hcp thallium, (11-20) facet, thickness t = 6.9 Å by PBE → WF 3.68 eV [experiment: Tl (P63/mmc): work function 3.84 eV (contact potential difference)]
cubic ordered AlAs0.75P0.25 (Pm-3m) by PBEsol → electronic density of states near the Fermi level (within about 0.4 eV) 0.352 states/eV per atom, modulus of rigidity (Hill average) 31.97 GPa, isotropic Young's modulus in the Voigt–Reuss–Hill (VRH) scheme 86.09 GPa, mixing energy relative to AlAs and AlP in the Fm-3m structure 14.14 meV per atom, VRH Poisson's ratio 0.346, longitudinal acoustic velocity (polycrystalline average) 5.627 km/s
orthorhombic TaNbAsP (Imm2), (010) facet, thickness t = 3.4 Å by PBE → E_vac − E_VBM 4.86 eV
Hf2Ni8AsP3 (Amm2) by r²SCAN → mean P–neighbor distance (6 nearest neighbors) 2.244 Å
Al4HfZrC5 (R3m), neutral C vacancy (site 4 of 5), 33-atom cell by PBE → electronic density of states near the Fermi level (within about 0.4 eV) 0.082 states/eV per atom
orthorhombic GeSi5 (Cmc2_1), aluminum dopant on a silicon site (AlSi) (site 1 of 5), substitution level 1/30 by revTPSS → theoretical gap between the highest occupied and lowest unoccupied levels 0.000 eV
orthorhombic TiTaCoAl3 (Amm2), (010) facet, thickness t = 5.5 Å by MACE-MPA-0 (machine-learned potential) → E_surf 1.91 J/m2
B2 CoFe (Pm-3m), (110) surface, 5.9 Å film by PET-OMat-S (machine-learned potential) → E_surf 2.35 J/m2
zinc-blende gallium arsenide by PET-OMat-S (machine-learned potential) → bulk modulus B 59 GPa [experiment: bulk modulus 75 GPa (cubic)]
Na3As-type sodium phosphide, antimony dopant on a phosphorus site (SbP), substitution level 1/6 by PBE → unit-cell edge length a 5.034 Å, lattice parameter c 8.960 Å, average distance from the impurity site to the 11 nearest atoms 3.193 Å, per-atom volume change ΔV/V0 4.399 %
trigonal TiNbC (P3m1), (11-20) facet, thickness t = 7.6 Å by PBEsol → E_surf 3.03 J/m2
K2LaScNb4O12 (I4/mmm) by r²SCAN (remark: doubtful: the cell and its end members may not have kept one structure) → mixing energy relative to KLaNb2O6 and KScNb2O6 in the P4/mmm structure -0.058 meV per atom
orthorhombic magnesium germanium nitride (Pna2_1) by LDA → theoretical energy gap 2.69 eV [experiment: MgGeN2 (Pna21): band gap 4.28 eV (film, optical transmittance)]
monoclinic Na4Mg4Sb3P (Cm) by PBEsol → volume 29.7 Å³ per atom
trigonal Pb3SeTe2 (P-3m1), (10-10) facet, thickness t = 7.9 Å by HSE06@PBE → conduction band minimum below the vacuum level 3.95 eV
orthorhombic InGa2N3 (Cmc2_1) by PBEsol (remark: doubtful) → ε(0) 11.9